Calculated properties

r2SCAN gives Ag2H2F5(010) surface (Immm) (9.6 Å thin film) a calculated electronic band gap of 0.00 eV.
WC predicts that CsAsH2(010) surface (Cm) (5.9 Å thin film) has a calculated electronic band gap of 2.22 eV.
HSE06 predicts that intermetallic HfPd6Zn5(010) surface (Cmmm) (12.0 Å thin film) has a calculated electronic band gap of 0.00 eV.
HSE06 gives intermetallic CuAl3(11-20) surface (R-3m) (4.2 Å thin film) a calculated electronic band gap of 0.00 eV.
HSE12s predicts that Cu2ZnGeS2Se2 (Pmn2_1) has a calculated electronic band gap of 1.72 eV. In experiments on Cu2ZnGeS2Se2 (alloy, I-4), the band gap is 1.69 eV (film, external quantum efficiency edge).
LDA predicts that the (11-20) surface of Ir3Pt (R-3m) (6.8 Å film) has a calculated electronic band gap of 0.00 eV.
HSE06 predicts that intermetallic Sc3RhCu2 (P-3m1) has a calculated electronic band gap of 0.00 eV.
HSE12s gives a 2D sheet of zirconium titanium telluride (Zr3TiTe8) (R-3m) (1-layer) a calculated electronic band gap of 0.00 eV.
mBEEF predicts that SrHN(001) surface (Cmcm) (13.6 Å thin film) has a calculated electronic band gap of 1.57 eV.
r2SCAN+SOC predicts that intermetallic WPt4Cu3 (I4/mmm) has a calculated electronic band gap of 0.00 eV.
vdW-DF-cx gives Ca4Cu6AlInSn8 (I-42m) a calculated electronic band gap of 0.00 eV.
r2SCAN gives intermetallic Au3CuIn (Pmmn) a calculated electronic band gap of 0.00 eV.